We ran PBEsol on CdZn2Ba3 [No. 164] and found that its incompressibility is 25 GPa.
We ran PET-OMAD-S (machine-learned potential) on B2 RuTi and found that its G_VRH is 103.1 GPa, its modulus of elasticity (Hill average) is 265.0 GPa, its elastic stiffness coefficient c11 is 396.4 GPa, its elastic stiffness coefficient c12 is 110.9 GPa, its elastic stiffness coefficient c44 is 82.69 GPa and its highest Γ-point phonon frequency of the simulation cell is 277.6 1/cm.
When cubic calcium fluoride (at a pressure of 16 GPa) is calculated with PBE (remark: without LO-TO splitting), the highest-frequency Γ mode without LO–TO splitting is 385 1/cm. Experimentally, CaF2 (fluorite, Fm-3m) at ambient pressure has a highest zone-centre phonon of 323 cm⁻¹ (single crystal, 300 K, Raman spectroscopy).
When lanthanum(III) bromide [No. 176] (with the lattice vectors of LaCl3) is calculated with PET-OMAD-S (machine-learned potential), the G_VRH is 14.66 GPa, the modulus of elasticity (Hill average) is 39.28 GPa, the elastic stiffness coefficient c11 is 53.03 GPa, the elastic stiffness coefficient c12 is 28.48 GPa, the elastic stiffness coefficient c13 is 38.50 GPa and the elastic stiffness coefficient c33 is 55.25 GPa.